Q: What does Stillinger-Weber (force field) give for zinc-blende CdSe (uniaxially strained by -1.6% along [111])?
A: The mean atomic volume is 27.4 Å³ per atom.
Experiment gives unstrained CdSe (P63mc) a volume of 28.05 Å³/atom (diffraction).

Task: estimate the optB88-vdW result for YScCuAg [F4̄3m, #216].
Answer: mean atomic volume 20.7 Å³ per atom

Task: estimate the DFT-r2SCAN result for Cd₃Mg₂STe₄ [Imm2, #44].
Answer: mean atomic volume 32.5 Å³ per atom

Task: estimate the r²SCAN+rVV10 result for ScGaAl₃As₅ [Imm2, #44].
Answer: mean atomic volume 23.7 Å³ per atom

Task: estimate the DFT-PBEsol result for B-type Sc₂O₃ [C2/m, #12].
Answer: mean atomic volume 10.9 Å³ per atom
When Sc2O3 (Ia-3) is measured, the volume is 11.89 Å³/atom (296 K, diffraction).

Q: What does DFT-r2SCAN give for V2NiSi2 [Immm]?
A: The mean atomic volume is 12.5 Å³ per atom.

Q: What does DFT-PBEsol give for Y₂CuNi [P4/mmm, #123]?
A: The mean atomic volume is 19.3 Å³ per atom.

Task: estimate the DFT-r2SCAN result for Mg₆SSe₅ [C2/m, #12].
Answer: mean atomic volume 20.0 Å³ per atom

Q: What does EAM (force field) give for Ta₃Al [Cmcm, #63] (remark: doubtful: it relaxed to a cell whose proportions differ from the given one's by over 8%)?
A: The mean atomic volume is 18.3 Å³ per atom.

Task: estimate the DFT-r2SCAN result for Ca₂HgNP [P4/mmm, #123].
Answer: mean atomic volume 19.9 Å³ per atom

Task: estimate the DFT (LDA) result for RbScTe₂ [P6₃/mmc, #194] (+0.8% (0001) biaxial strain).
Answer: mean atomic volume 31.6 Å³ per atom

Q: What does DFT-HSE06 give for Cs₂K₂Cd₄AsP₃ [Cm, #8] (at 0.5 GPa)?
A: The mean atomic volume is 30.6 Å³ per atom.

Task: estimate the DFT-PBEsol result for NbPtIn [F-43m].
Answer: mean atomic volume 19.8 Å³ per atom

Task: estimate the DFT-HSE06 result for HfNbTa₂Ge₂ [Cmcm, #63].
Answer: mean atomic volume 17.7 Å³ per atom

Q: What does DFT-PBEsol give for Sr₃Sc₂O₅S [P4/mmm, #123] (+1.5% (001) biaxial strain)?
A: The mean atomic volume is 16.2 Å³ per atom.

Task: estimate the Stillinger-Weber (force field) result for Cd₃Hg₂S₄Te [Imm2, #44].
Answer: mean atomic volume 26.5 Å³ per atom

Q: What does mBEEF give for Hf₂WAl₃ [R3̄m, #166]?
A: The mean atomic volume is 17.1 Å³ per atom.

Task: estimate the SevenNet-0 (machine-learned potential) result for Mn₃Si [Pm3̄m, #221].
Answer: mean atomic volume 11.3 Å³ per atom
In experiments on Mn3Si (Fm-3m), the volume is 11.67 Å³/atom (diffraction).

Q: What does PET-OMat-S (machine-learned potential) give for InGaZnO₄ [R3m, #160]?
A: The mean atomic volume is 12.2 Å³ per atom.

Task: estimate the PET-MAD-S 1.6 (machine-learned potential) result for HfZrGe₂ [R3̄m, #166].
Answer: mean atomic volume 20.0 Å³ per atom

Q: What does DFT-PBEsol give for BeZn₃S₄ [R3m, #160] (uniaxially strained by +1.6% along [11̄00])?
A: The mean atomic volume is 18.1 Å³ per atom.

Q: What does DFT-PBEsol give for SrCaMgPBi [Cmc21]?
A: The mean atomic volume is 28.4 Å³ per atom.

Task: estimate the Tersoff (force field) result for GaN [P4₂/mnm, #136] (at 4 GPa).
Answer: mean atomic volume 12.0 Å³ per atom
When GaN (P63mc) at ambient pressure is measured, the volume is 11.52 Å³/atom (diffraction).

Task: estimate the rVV10 result for C₂ClNO [P1̄, #2] (at 6 GPa).
Answer: mean atomic volume 13.1 Å³ per atom